DFT results

In₃Zn₈La₃ (space group C2/m, monoclinic), Pb on the In site (8-fold site), 1 out of 6 | r2SCAN+SOC | density of states within about 0.4 eV of the Fermi level 0.470 states/eV per atom
Ir2Al3 (space group P-3m1) | DFT (LDA) | density of states within about 0.4 eV of the Fermi level 0.484 states/eV per atom
PtIr₂ (space group I4/mmm, tetragonal), Ga on the Pt site, 1 out of 9 | DFT-r2SCAN | substitution energy -1.08 eV
Cd₄Se₃Te (space group P4̄m2, tetragonal), Bi on the Se site (site 2 of 2), 1 out of 12 | DFT-HSE06 (remark: doubtful) | calculated widest gap near the Fermi level 0.403 eV | net spin moment of the cell 1 μB | largest spin moment on one atom 0.321 μB
(1 0 1) Ru₅TaTi₄ surface (space group P4/mmm, tetragonal), 12.0 Å thick layer | DFT-PBEsol (remark: doubtful) | density of states within about 0.2 eV of the Fermi level 0.629 states/eV per atom
Cu2GeS3 (space group Imm2), C substituting for S (next to 2 Cu and 2 Ge), 1 in 15 | DFT-r2SCAN | density of states within about 0.4 eV of the Fermi level 0.293 states/eV per atom
(1 0 0) Ga₃RhCa surface (space group I4mm, tetragonal), 6.3 Å thick layer | DFT-PBEsol | density of states within about 0.2 eV of the Fermi level 0.638 states/eV per atom
(0 0 1) iron monoaluminide surface (space group Imma, orthorhombic), 16.3 Å thick layer | r2SCAN+rVV10 | net magnetic moment 1.17 μB per atom
LaPtGe2 (space group Cmcm), (001) surface, 4.4 Å film | DFT-r2SCAN | work function 3.99 eV
Fe₂RuBa₃O₉ (space group P3̄m1, trigonal), Co on the Fe site, 1 out of 4 | DFT-r2SCAN | density of states within about 0.4 eV of the Fermi level 0.296 states/eV per atom | spin polarisation near the Fermi level 27.95 % | net spin moment of the cell 21.69 μB | largest spin moment on one atom 3.627 μB
Sc₅GeS₄, (110) thin film, thickness ≈ 12 Å, indexed as {210} in the underlying cubic cell, Lu substituted for the outermost Sc | DFT-r2SCAN | work function 2.33 eV
(1 0 1) cristobalite-type germanium dioxide surface (space group P4₁2₁2, tetragonal), 4.1 Å thick layer | DFT-HSE06 | calculated band gap 5.52 eV [measured: bulk GeO2 (rutile, P42/mnm): band gap 4.68 eV (10 K, optical absorption)]
ScHf2B6 (space group P-31m), neutral Sc-on-Hf antisite, 27-atom cell, from the pure elements | revTPSS (remark: doubtful: it includes the strain energy of another functional's geometry) | formation energy 0.80 eV
K2RuF2Cl4 (space group C2/m) | DFT-PBEsol | largest spin moment on one atom 1.198 μB
Fe2RuNi2Cu (space group C2) | DFT-r2SCAN (remark: doubtful) | energy of mixing from Ru3Ni2Cu and Fe3Ni2Cu in the C2 structure 15.93 meV/atom
silver thioarsenate (space group Pmn2₁, orthorhombic), Na on the Ag site (site 2 of 2), 1 out of 12 | GW (G0W0 from PBEsol) | calculated widest gap near the Fermi level 1.072 eV | calculated gap between filled and empty levels 1.072 eV